Simulation summary

## monoclinic Mg9In2O12 in C2/m
HSE06 results
calculated band gap: 4.91 eV

## CuAlBPN4 in I-4
r2SCAN results
formation energy: -0.78 eV/atom

## trigonal CuCr2As2S4 in P3m1
r2SCAN results
density: 4.46 g/cm³
energy above competing phases: 69 meV/atom
cohesive energy: 3.78 eV/atom
states at Fermi level: 0.30 per eV per atom

## orthorhombic YPd4Cu6Au2 in Immm, (013) surface
r2SCAN results
work function: 4.59 eV

## Th3P4-type Hf3N4
r2SCANh results
volume: 10.7 Å³/atom
measured: volume = 10.75 Å³/atom (diffraction)

## Mo4Ga2C3 in P-6m2
r2SCAN results
volume: 12.4 Å³/atom

## orthorhombic La3PaO7 in Cmcm
r2SCAN+rVV10 results
net magnetic moment: 0.00 μB/atom

## tetragonal CsCdAs in P4/nmm
an optimally tuned hybrid with spin-orbit coupling results
calculated band gap: 0.79 eV